DFT results

Li2CdPb in Fm-3m / DFT (PBE) / elastic constant C44 28.62 GPa / Poisson's ratio (Hill average) 0.287
AlRh₄Zr₂Sb in R3̄m, no. 166, under biaxial strain of +2% in the (0001) plane / DFT (PBEsol) / volume 16 Å³ per atom
Ag2CuAl in P-6m2, at 4 GPa / r2SCAN meta-GGA / lattice constant a 2.816 Å / lattice constant c 17.33 Å / density 8.545 g/cm³ / mean distance to the nearest neighbour 2.641 Å / mean distance from the Al site to its 12 nearest neighbours 2.720 Å
Ba3Zr2Te7 in I4/mmm / MACE-MPA-0 (machine-learned potential) / shear modulus (Hill average) 15.97 GPa / Young's modulus (Hill average) 42.43 GPa / elastic constant C11 74.85 GPa / elastic constant C12 23.04 GPa / elastic constant C13 27.93 GPa / elastic constant C33 64.13 GPa
LiCsSe₂ in P6₃/mmc, no. 194 / PET-OMat-S (machine-learned potential) / volume 33 Å³ per atom
Fe₂BiRuO₆ in R3, no. 146 / PW91 (remark: doubtful) / magnetic moment 0.1 μB per atom
PbSiCl₆ in C2, no. 5, uniaxial [100] strain of -2.4% / HSE06@PBE / calculated band gap 4.5 eV
Zn₃MgO₄ in P3m1, no. 156, under biaxial strain of +2.4% in the (112̄0) plane, other dimensions fixed / optB88-vdW / calculated band gap 1.2 eV; vs measured: Zn3MgO4 (alloy, P63mc): band gap 3.83 eV (film, optical absorption)
PdTi₂ZrSi₄ in Pm, no. 6, uniaxial [010] strain of -3% / DFT (PBEsol) / energy relative to the unstrained cell 6.377 meV/atom / uniaxial stress, positive in tension -4.178 GPa
wurtzite ZnO in P63mc, +0.5% uniaxial strain along [11-20] / DFT (PBEsol) / mean transverse strain -0.185 %
Nb₃HfO₈ in Pmmm, no. 47 / MACE-MPA-0 (machine-learned potential) / bulk modulus 218 GPa
VMo₃S₈ in Imm2, no. 44 / GFN1-xTB (tight binding) (remark: doubtful: it relaxed to a cell whose proportions differ from the given one's by over 8%) / lowest optical phonon at the zone centre (negative if imaginary) 16.17 cm⁻¹